According to vdW-DF2, tetragonal CeRu₂Si₂ (I4/mmm) has a volume of 18.6 Å³ per atom. As measured, CeRu2Si2 (I4/mmm) has a volume of 17.15 Å³/atom (diffraction).
According to LAK, monoclinic NaAsS₂ (P2₁/c) has a volume of 23.9 Å³ per atom. Experiment gives NaAsS2 (P21/c) a volume of 23.00 Å³/atom (diffraction).
According to r2SCAN, berthierite (FeSb₂S₄) has a calculated least direct gap of 0.68 eV.
According to B3LYP, monoclinic LiV₃O₈ (P2₁/m) (remark: the highest polar mode's) has a TO phonon at Γ of 1070 cm⁻¹.
At the rVV10 level, cubic PtCu₃ (Pm3̄m) shows a formation energy of -0.13 eV per atom. Experiment gives PtCu3 (Pm-3m) a formation enthalpy of -43.2 kJ/mol.
According to PBE+D3, monoclinic Tl₂Hg₃S₄ (C2/c) has a volume of 25.8 Å³ per atom. Experimentally, Tl2Hg3S4 (C2/c) has a volume of 25.07 Å³/atom (293 K, diffraction).
According to HSE06, α-Bi2O3 (P21/c) (on the r2SCAN structure) has a calculated least direct gap of 3.59 eV. Measurements on Bi2O3 (β, tetragonal, P-421c) find a band gap of 2.58 eV.
According to r²SCAN+D3, Cr2N (P-31m) has a lattice constant a of 4.826 Å and a lattice constant c of 4.515 Å. When it is measured, a = 4.806, c = 4.479 Å (hexagonal).
At the r²SCAN+D3 level, monoclinic Na₂B₈O₁₃ (P2₁/c) shows a lattice constant a of 8.308 Å, a lattice constant b of 17.687 Å, a lattice constant c of 6.464 Å and a cell angle β of 98.76 degrees.
At the RPBE level, hexagonal LaCu₂ (P6/mmm) shows a volume of 21.8 Å³ per atom. Experimentally, LaCu2 (P6/mmm) has a volume of 20.81 Å³/atom (diffraction).
According to r2SCAN, chalcopyrite CuAlSe₂ has a calculated band gap of 1.51 eV. In experiments on CuAlSe2 (I-42d), the band gap is 2.7 eV.
According to revPBE+D3, B1 NaH has a lattice constant a of 4.697 Å. In experiments on it, a = 4.879 Å (fcc).